Volume, by material and method

Eu2VO4 (I4/mmm): experiment: 13.22 Å³/atom (diffraction); 13.06 Å³/atom (diffraction) | calculated: PBE 12.96 Å³/atom; r2SCAN 12.83 Å³/atom; r2SCAN+rVV10 12.71 Å³/atom
BaSm2PtO5 (P4/mbm): experiment: 14.64 Å³/atom (diffraction) | calculated: PBE 15 Å³/atom; r2SCAN 14.68 Å³/atom
BaGe2S5 (Fd-3m): experiment: 25.84 Å³/atom (diffraction) | calculated: r2SCAN 26.69 Å³/atom; r2SCAN+rVV10 26.03 Å³/atom
Co2(AsO4)Cl (P21/m): experiment: 13.98 Å³/atom (diffraction) | calculated: PBE 14.25 Å³/atom; r2SCAN 13.87 Å³/atom; PBEsol 13.43 Å³/atom
K2Ca(SO4)2·H2O (P21/m): experiment: 13.08 Å³/atom (diffraction); 13.24 Å³/atom (diffraction) | calculated: r2SCAN+rVV10 12.78 Å³/atom; the RPA on the volume (on r2SCAN's orbitals) 13.09 Å³/atom; r2SCAN 13.1 Å³/atom
ErHg2 (P6/mmm): experiment: 22.80 Å³/atom (diffraction) | calculated: r2SCAN 23.14 Å³/atom
C49H26 (P1): experiment: 10.42 Å³/atom (120 K, diffraction) | calculated: r2SCAN+rVV10 9.89 Å³/atom
C4H6ClN3O5 (Pca21): experiment: 9.95 Å³/atom (100 K, diffraction) | calculated: r2SCAN+rVV10 9.69 Å³/atom